DFT results

| Formula | Space group | Case | Theory | Remark | Result | experiment |
|---|---|---|---|---|---|---|
| AuCu3 | Pmmm | point defect Li_Au, substitution level 1/8 | r2SCAN+SOC | doubtful: it includes the strain energy of another functional's geometry | energy of substitution -0.27 eV | - |
| HfTaGe | P4/nmm | (001) surface, 22.2 Å film | PET-OMat-S (machine-learned potential) | - | specific surface energy 1.65 J/m^2 | - |
| CoPt2Ni | R-3m | (11-20) surface, 5.3 Å film | vdW-DF-cx | - | E_vac − EF 4.90 eV | - |
| Ta2AgAl3 | P6_3/mmc | - | GGA-PBEsol | - | heat of formation -0.24 eV per atom | - |
| BaPtGe3 | I4mm | - | HSE03 | - | density of states within about 0.4 eV of the Fermi energy 0.301 states/eV per atom | - |
| InGaSSe | Cm | - | r2SCAN+D3(BJ) | - | calculated Eg (direct) 1.963 eV | - |
| Ag4Sn2Se5 | C2/m | - | DFT-LDA | - | density of states within about 0.4 eV of the Fermi energy 0.457 states/eV per atom | - |
| NaCNS (110) surface | Pnma | 9.6-Å-thick slab | HSE12s | doubtful: it includes the strain energy of another functional's geometry | specific surface energy 0.21 J/m^2 | - |
| Mn2Rh3Ge | - | (010)-oriented film, slab thickness of about 13 Å, indexed in the ordered cell, Mn atoms nearest the surface replaced with Fe | GGA-PBEsol | - | density of states within about 0.2 eV of the Fermi energy 0.590 states/eV per atom; spin polarization P close to the Fermi level 17.46 %; largest single-site spin moment (m_max) 3.683 μB | - |
| L12 TiPd3 | Pm-3m | Sb substituting for Ti, 1 in 8 | r2SCAN meta-GGA | doubtful: the average over energy may be far from the value at the Fermi level itself, and can even change the other way | density of states within about 0.4 eV of the Fermi energy 0.461 states/eV per atom | - |
| Ti3PdAl2 (100) surface | Cmmm | 3.8-Å-thick slab | GGA-PBEsol | - | density of states within about 0.2 eV of the Fermi energy 1.939 states/eV per atom | - |
| HfNb2Ge (001) surface | Cmcm | 6.1-Å-thick slab | HSE06 hybrid DFT | doubtful: it includes the strain energy of another functional's geometry | specific surface energy 2.48 J/m^2 | - |
| Ti3W2Zn (110) surface | P4/mmm | 6.7-Å-thick slab | GGA-PBEsol | - | density of states within about 0.2 eV of the Fermi energy 1.283 states/eV per atom | - |
| Pb5Sn3Te8 | Cmmm | point defect Ge_Pb (site 3 of 3), substitution level 1/10 | r2SCAN meta-GGA | doubtful: the cells may differ in a second way, such as a distortion that only some of them made, so their differences needn't come from the stated change | calculated maximum gap around the Fermi energy 0.441 eV; calculated energy gap between occupied and unoccupied states 0.441 eV | - |
| Pd6Ag7Hg | C2 | - | PET-MAD-S 1.6 (machine-learned potential) | - | B0 115 GPa | - |
| CaNiGe | P4/nmm | - | r2SCAN meta-GGA | - | density of states within about 0.2 eV of the Fermi energy 0.690 states/eV per atom | - |
| Rh7Co2 | P-31m | point defect V_Rh (q = 0) (next to 2 Co and 10 Rh), 27-atom supercell | SOGGA | not the ground state | density of states within about 0.4 eV of the Fermi energy 1.570 states/eV per atom; spin polarization P close to the Fermi level -3.32 %; net spin magnetization integrated over the cell 14.46 μB; largest single-site spin moment (m_max) 1.869 μB | - |
| ZnC | P6_3/mmc | point defect Ni_Zn, doped with 25% nickel | TASK | - | density of states within about 0.4 eV of the Fermi energy 0.278 states/eV per atom | - |
| EuCuGa3 | I4mm | (100) surface, 8.4 Å film | GGA-PBEsol | not the ground state | average nearest-neighbour interatomic distance 2.567 angstrom; slab thickness between the outermost nuclei 6.495 angstrom; separation of the closest pair of atoms 2.366 angstrom | - |
| Zr3Ga5 | Cmcm | point defect Ti_Zr (9-fold site), substitution level 1/12 | vdW-DF2 | - | density of states within about 0.4 eV of the Fermi energy 0.443 states/eV per atom | - |
| RbAlPH (11-20) surface | P6_3mc | 7.9-Å-thick slab | GGA-PBEsol | - | ionization energy 3.67 eV | - |
| Pb7S3Se4 (110) surface | C2/m | 8.3-Å-thick slab | HSE06 hybrid DFT | - | specific surface energy 0.31 J/m^2 | - |
| AuRhO2 | P63/mmc | (10-10) surface, 5.3 Å film | GGA-PBEsol | doubtful | E_vac − EF 5.10 eV | - |
| Nb2Mn3Ge | P63/mmc | - | r2SCAN meta-GGA | - | a 4.925 angstrom; c-axis lattice parameter 8.021 angstrom | - |
| Ba2Au7Bi | P-4m2 | point defect Cd_Bi, substitution level 1/4 | SevenNet-0 (machine-learned potential) | - | energy of substitution -0.22 eV | - |
| V2Sn3Te10 | C2/m | - | GGA-PBEsol | - | average distance from V to its 6 nearest neighbors 2.688 angstrom | - |
| Ag3Au5Sn8 | C2/m | - | GGA-PBEsol | - | V/N 22.5 Å³ per atom | - |
| rutile RuO2 | - | point defect Br_O, substitution level 1/16 | GGA-PBEsol | - | energy of substitution 3.80 eV | - |
| Ba2Cu2HfS5 | C2/m | point defect V_S (q = 0) (next to 1 Cu), 30-atom supercell | r2SCAN meta-GGA | - | maximum host-atom displacement 0.629 angstrom | - |
| NbIr3 | R-3m | - | DFT-LDA | - | V/N 14.4 Å³ per atom | NbIr3 (Pm-3m): volume = 14.75 Å³/atom (diffraction) |
| In2GaAl3P6 | P3m1 | neutral In vacancy (site 2 of 2), 36-atom cell | PBEsol+SOC | - | largest single-site spin moment (m_max) 0.298 μB; max. abs. orbital moment on a single atom 0.001 μB | - |
| Sr2Ca2MgIn3 | R3m | - | r2SCAN meta-GGA | - | calculated VBM–CBM gap 0.00 eV | - |